First-principles data

When Zn substituting for Bi (3-fold site) in CaBi2TiO6 (space group R3) (1 in 6) is calculated with sX-LDA, the calculated largest energy gap near the Fermi level is 2.362 eV, the calculated HOMO-LUMO energy gap ΔEHL is 0.965 eV, the total magnetization of the cell is 1 μB and the largest atomic spin magnetic moment is 0.303 μB.
When a neutral Cd monovacancy (VCd) in tetragonal ZnCdO2 (space group I-42d) (simulation box of 32 atoms) is calculated with r2SCAN+D3(BJ)-ATM, the calculated largest energy gap near the Fermi level is 0.394 eV and the calculated HOMO-LUMO energy gap ΔEHL is 0.000 eV.
We ran HSE06 hybrid DFT on orthorhombic ZnHg3S2Se2 (space group Pmm2) and found that its calculated largest energy gap near the Fermi level is 0.538 eV and its calculated HOMO-LUMO energy gap ΔEHL is 0.538 eV.
When a neutral Sn vacancy in a sheet of SnTiO3 (30-atom cell) is calculated with HSE06 hybrid DFT, the calculated largest energy gap near the Fermi level is 3.360 eV and the calculated HOMO-LUMO energy gap ΔEHL is 3.360 eV.
We ran GW (G0W0@HSE06) on SrO2 (space group Cmcm) and found that its calculated largest energy gap near the Fermi level is 5.696 eV and its calculated HOMO-LUMO energy gap ΔEHL is 5.696 eV.
When In3GaAl3P7 (space group Cm) is calculated with HSE06 hybrid DFT, the calculated largest energy gap near the Fermi level is 1.844 eV and the calculated HOMO-LUMO energy gap ΔEHL is 1.844 eV.
We ran HSE06 hybrid DFT on Ge substituting for P (site 1 of 6) in In4Ga3P6As (space group R3m) (1 in 18) (remark: doubtful) and found that its calculated largest energy gap near the Fermi level is 1.042 eV, its total magnetization of the cell is 0.000 μB and its largest atomic spin magnetic moment is 0.000 μB.
We ran DFT (PBEsol) on Br replacing I (BrI) in tetragonal HgCu2I4 (space group P-42m) (substituted fraction x = 1/16) and found that its calculated largest energy gap near the Fermi level is 0.667 eV and its calculated HOMO-LUMO energy gap ΔEHL is 0.317 eV. Experimentally, HgCu2I4 (I-42m) has a band gap of 1.96 eV (film, optical measurement).
When Au substituting for Mg in Mg2GaSbN4 (space group Pmn21) (1 in 8) is calculated with HSE06 hybrid DFT (remark: doubtful), the calculated largest energy gap near the Fermi level is 1.143 eV.
We ran revPBE0 on a neutral S monovacancy (VS) in monoclinic ZrAg2K2S4 (space group C2) (simulation box of 36 atoms) and found that its calculated largest energy gap near the Fermi level is 3.541 eV and its calculated HOMO-LUMO energy gap ΔEHL is 3.541 eV.
When monoclinic ZnMgO2 (space group P2/m) is calculated with r2SCAN meta-GGA, the calculated largest energy gap near the Fermi level is 2.843 eV and the calculated HOMO-LUMO energy gap ΔEHL is 2.843 eV. Measurements on ZnMgO2 (alloy, P63mc) find a band gap of 4.5 eV (film).
When cubic CuBC4N4 (space group P-43m) is calculated with M05-2X, the calculated largest energy gap near the Fermi level is 8.318 eV and the calculated HOMO-LUMO energy gap ΔEHL is 8.318 eV.
We ran HSE06 hybrid DFT on Cl replacing Se (ClSe) (next to 3 Be and 1 Cd) in orthorhombic CdBe2Se3 (space group Fdd2) (substituted fraction x = 1/12) and found that its calculated largest energy gap near the Fermi level is 2.181 eV and its calculated HOMO-LUMO energy gap ΔEHL is 0.000 eV.
When TiO2-II is calculated with TASK, the calculated largest energy gap near the Fermi level is 3.472 eV and the calculated HOMO-LUMO energy gap ΔEHL is 3.472 eV. Experiment gives TiO2 (Pbcn) a band gap of 3.18 eV (powder, nanostructure, valence-loss EELS and UV-VIS diffuse reflectance).
When Ag3PSe4 (space group Pmn21) is calculated with r2SCAN+D3(BJ), the calculated largest energy gap near the Fermi level is 0.869 eV and the calculated HOMO-LUMO energy gap ΔEHL is 0.869 eV.
We ran mBEEF on B replacing Ge (BGe) (4-fold site) in tetragonal NiPt3Ti4Ge4 (space group P-4m2) (x_B = 12.5%) and found that its calculated largest energy gap near the Fermi level is 0.677 eV and its calculated HOMO-LUMO energy gap ΔEHL is 0.000 eV.